Calculated properties

LiHfPtTl (space group F-43m) | DFT (LDA) | volume 16.4 A^3/atom
IrRuMoO₆ (space group P3m1), +0.5% biaxial strain parallel to (0001) | DFT-PBEsol | volume 9.6 A^3/atom
cadmium selenide (CdSe) (space group R3m), uniaxial strain ε = -2% along [11̄00] | DFT-HSE06 | volume 28.8 A^3/atom [expt.: unstrained CdSe (P63mc): volume 28.05 Å³/atom (diffraction)]
Ga₂AgLiSe₄ (space group I4̄2m) | DFT-PBEsol | volume 23.4 A^3/atom
Zn₃AuCdRh (space group I4/mmm) | r2SCAN+SOC | volume 15.3 A^3/atom
Al3BP3As (space group Pmm2), -0.75% biaxial strain in the (001) plane | DFT-r2SCAN | volume 18.5 A^3/atom
Al₂PtRu (space group P4/mmm) | DFT-r2SCAN | volume 13.6 A^3/atom
tantalum tetratelluride (TaTe₄) (space group P4/mcc) | DFT-PBEsol | volume 28.7 A^3/atom [expt.: TaTe4 (P4cc): volume 28.89 Å³/atom (diffraction)]